Computed values

Task: estimate the HSE06 result for CdZn3Te4 (space group P-4m2).
Answer: computed band gap 1.91 eV

Q: What does PBEsol give for GaAlN₂ (space group P3m1) (at 12 GPa)?
A: The computed band gap is 3.24 eV.

Q: What does rVV10 give for Cu₂Br₃Cl (space group Pm)?
A: The computed band gap is 0.00 eV.

Q: What does SCAN give for CaPdRuSiGe (space group C222₁)?
A: The computed band gap is 0.00 eV.

Task: estimate the LDA result for AlB₂P₃ (space group P3m1).
Answer: computed band gap 0.00 eV

Task: estimate the HSE06 result for LaRu₂GeP (space group I4mm) (+2% biaxial strain in the (001) plane, other dimensions held).
Answer: computed band gap 0.00 eV

Task: estimate the LDA result for SrPbTeO₆ (space group P312) (+3% shear strain between [0001] and [11-20]).
Answer: computed band gap 1.76 eV

Q: What does LDA (VWN) give for NiAl₂ (space group Cmcm)?
A: The computed band gap is 0.00 eV.

Task: estimate the PBEsol result for HfZrGe₂O₈ (space group Cm) (at 10 GPa).
Answer: computed band gap 3.99 eV

Task: estimate the r2SCAN+rVV10 result for Bi₃AsSe₃Te₃ (space group R3m).
Answer: computed band gap 0.62 eV

Q: What does HSE06 give for Cd₅SSe₄ (space group R3m)?
A: The computed band gap is 1.51 eV.

Task: estimate the HSE06@PBE result for GaAl₃N₄ (space group Pm).
Answer: computed band gap 4.90 eV
Measurements on Al0.75Ga0.25N (alloy, wurtzite, P63mc) find a band gap of 5.25 eV (film, 300 K, deep-UV photoluminescence).